DFT results

Within DFT-r2SCAN, Zr4GeC2S (P-6m2, #187) is found to have a formation enthalpy of -1.26 eV atom⁻¹. Within DFT-HSE06, neutral interstitial O in Hf6GaBi2 (P-62m, #189) (27-atom supercell, referenced to the pure elements) (remark: doubtful: it includes the strain energy of another functional's geometry) is found to have a defect formation enthalpy ΔHf of -3.76 eV. A neutral In vacancy (3-fold site) in In2S (R-3m) (24-atom cell, In-rich) was studied in PET-OMAD-S (machine-learned potential), where its defect formation enthalpy ΔHf equals 0.19 eV. A neutral Sr-on-La antisite defect (next to 1 La, 12 Rh and 3 Sr) in SrLa3Rh8 (R3m, #160) (36-atom supercell, referenced to the pure elements) was studied in PET-OMAD-S (machine-learned potential), where its defect formation enthalpy ΔHf equals 1.34 eV. A 2D sheet of Sn3GeS4Se4 was studied in DFT-HSE06, where its ionisation energy equals 6.50 eV. NaInSe2 (11-20) (R-3m, #166) (slab thickness = 6.0 Å) was studied in DFT-r2SCAN, where its E_vac − E_CBM equals 3.51 eV. Hf2Fe2IrRhAl2 (P-4m2, #115) was studied in N12, where its theoretical electronic band gap equals 0.00 eV. Within DFT-HSE06, Ag2In (0 0 1) (Cmcm, #63) (slab thickness = 9.6 Å) is found to have a theoretical electronic band gap of 0.00 eV. CsRbCd2P2 (P-3m1) was studied in DFT-HSE06, where its mean atomic volume equals 31.7 Å^3/atom. Within DFT-PBEsol, the (110) surface of Y4ScSe4 (I4/m) (12.3 Å film) is found to have a theoretical electronic band gap of 0.00 eV. Within DFT-HSE06, Sc2Zr2SeS5 (Pm, #6) is found to have a theoretical electronic band gap of 0.00 eV. A neutral Sc self-interstitial in Sc3Ag3InSe8 (R-3m, #166) (30-atom host supercell) was studied in DFT-HSE06, where its density of states N(E) averaged over approximately EF ± 0.4 eV equals 0.116 states/eV per atom. Within r2SCAN+SOC, a Pd substitutional on Au in La3Au2Ag3 (P31m, #157) (1/6 substitution) is found to have a density of states N(E) averaged over approximately EF ± 0.4 eV of 0.706 states/eV per atom. TaIr (I41/amd, #141) was studied in PET-OMat-S (machine-learned potential), where its mean atomic volume equals 16.2 Å^3/atom. When TaIr (Pmma) is measured, the volume is 15.47 Å³/atom (diffraction). La2PdIn2 (0 1 0) (C2/m, #12) (slab thickness = 8.0 Å) was studied in DFT-HSE06 (remark: doubtful: it includes the strain energy of another functional's geometry), where its γ_surf equals 0.89 J/m2. Within PET-MAD-S 1.6 (machine-learned potential), the (010) surface of Pd5Au4Ag2 (P-1) (9.6 Å film) is found to have a γ_surf of 1.36 J/m2. Within DFT-HSE06, Sc2NbZn (1 1 0) (P4/mmm, #123) (slab thickness = 6.5 Å) is found to have a density of states N(E) averaged over approximately EF ± 0.2 eV of 0.707 states/eV per atom. Within HISS+SOC, ULa2O6 (11-20) (P-3m1, #164) (slab thickness = 3.9 Å) (remark: doubtful: it includes the strain energy of another functional's geometry) is found to have a γ_surf of 0.68 J/m2. rock-salt tin monoselenide was studied in DFT-PBEsol, where its mean atomic volume equals 26.3 Å^3/atom. When it is measured, the volume is 27.27 Å³/atom (diffraction). Within DFT-r2SCAN, barium hexafluorotitanate (11-20) (R-3m, #166) (slab thickness = 7.4 Å) is found to have an E_vac − E_CBM of 4.32 eV. Fe2CuGa3 (P4/mmm, #123) was studied in DFT-PBEsol, where its cell length a equals 2.869 Å, its unit-cell edge length c equals 8.938 Å, its ρ equals 8.678 g/cm3, its mean nearest-neighbour (NN) spacing equals 2.492 Å and its average distance from Ga to its 14 nearest neighbors equals 2.684 Å. Within PBEsol+DMFT, TiCr2TeS5 (Cm) is found to have a max. long-lived d moment (PM state) of 2.768 Bohr magnetons and a maximum instantaneous local moment of a d shell of 3.096 Bohr magnetons. A (100) film of Pb2SnS3 (about 8 Å thick ({110} on the underlying cubic axes)) was studied in HISS+SOC, where its theoretical smallest direct gap equals 1.436 eV. Within PET-OMat-S (machine-learned potential), Y3Se2 (R-3c, #167) is found to have a frequency of the lowest Γ-point optical mode (negative values denote imaginary frequencies) of -49.75 cm⁻¹.